Computed values

Compound  Symmetry  System  experiment  Functional  Remark  Atomic volume [Å^3/atom]
FeSi-type RuSi  -  -  -  DFT (PBEsol)  -  12.9
trigonal BaSi₂  -  -  volume = 25.20 Å³/atom (diffraction)  PET-MAD-S 1.6 (machine-learned potential)  -  25.4
tetragonal calcium aluminum nitride (Ca₃AlN₃)  P4/mmm  -  -  DFT (r2SCAN)  -  16.2
half-Heusler VCoGe  -  -  -  PET-OMat-S (machine-learned potential)  -  14.0
orthorhombic lanthanum silver gold silicide (La₂Ag₃AuSi₄)  C222  at p = 4.5 GPa  -  HSE12  -  18.9
orthorhombic intermetallic ScZrIr₂  Cmmm  -  -  DFT (PBEsol)  -  16.8
BePd2  I4/mmm  -  -  PET-OMat-S (machine-learned potential)  -  12.6
MnFePdGa  F-43m  -  -  DFT (PBEsol)  -  12.6
Hf4ZrS9Te  P3m1  +1.5% uniaxial strain along [11-20]  -  optB88-vdW  -  23.0
Cu6AlGa  P-6m2  -  -  DFT (r2SCAN)  -  12.1
cubic indium telluride (InTe)  Fm3̄m  biaxially strained by -1.2% in the (111) plane  unstrained InTe (Fm-3m): volume = 29.22 Å³/atom (diffraction)  DFT-LDA  -  27.8
orthorhombic scandium tin niobium oxide (ScSn₂NbO₆)  Amm2  -  -  DFT (r2SCAN)  -  14.0
triclinic As1 P1 Sc2 Se8  P1  -  -  r2SCAN+D3(BJ)  -  25.3
cubic intermetallic Mn₂FePb  F4̄3m  -  -  DFT (r2SCAN)  not the ground state  16.6
TaNiCuAl  F-43m  -  -  EAM (force field)  -  14.0
BaAu3  R-3m  -  -  hybrid DFT (HSE06)  -  26.7
KNaGe2H6  Pm  -  -  SG4  -  14.5
rhombohedral As3 Ga1 In4 P2  R3m  at p = 3 GPa  -  PET-OMat-S (machine-learned potential)  -  25.9
monoclinic Ag2 Ga1 In1 Se2 Te2  C2  biaxially strained by +1% in the (001) plane  -  DFT (PBEsol)  -  28.8
rhombohedral ordered GaSb₀.₅As₀.₅  R3m  m/n superlattice, m = 4, n = 4  -  PET-OMat-S (machine-learned potential)  -  26.9
B1 YN  -  under uniaxial strain of -3% in the [001] direction  unstrained YN (Fm-3m): volume = 14.65 Å³/atom (diffraction)  PET-OMAD-S (machine-learned potential)  -  14.0
chalcopyrite CuBS₂  -  under uniaxial strain of +0.5% in the [110] direction  -  DFT (PBEsol)  -  13.8
tetragonal ordered AlP₀.₈As₀.₂  I4̄m2  at p = 4 GPa  -  revTPSS  -  20.1
trigonal ordered Hf₀.₅Zr₀.₅S₂  P3̄m1  m/n superlattice, m = 1, n = 1  -  DFT-LDA  -  20.8
LaAuO2  R-3m  at 4 GPa  -  DFT (r2SCAN)  -  18.7
monoclinic Bi1 K1 S1 Se1  Cm  -  -  AM05  doubtful: this method may have relaxed the cell to another structure than the given one  32.7
CsYIn2Br6  R3  -  -  DFT (PBEsol)  -  39.4
alpha-GeSe  Pnma  under uniaxial strain of +0.5% in the [010] direction  unstrained GeSe (Pnma): volume = 22.91 Å³/atom (diffraction)  DFT-LDA  -  21.8
BeCl2  I-42d  -  BeCl2 (Ibam): volume = 22.58 Å³/atom (diffraction)  DFT (PBEsol)  -  20.5
KClF6  R-3  -  -  PET-MAD-S 1.6 (machine-learned potential)  -  13.8
monoclinic intermetallic TiTa₅  C2/m  -  -  MACE-MPA-0 (machine-learned potential)  -  18.0
rhombohedral Mn  R3̄m  biaxially strained by +2% in the (0001) plane  unstrained Mn (I-43m): volume = 12.21 Å³/atom (298 K, diffraction)  DFT (PBEsol)  -  10.6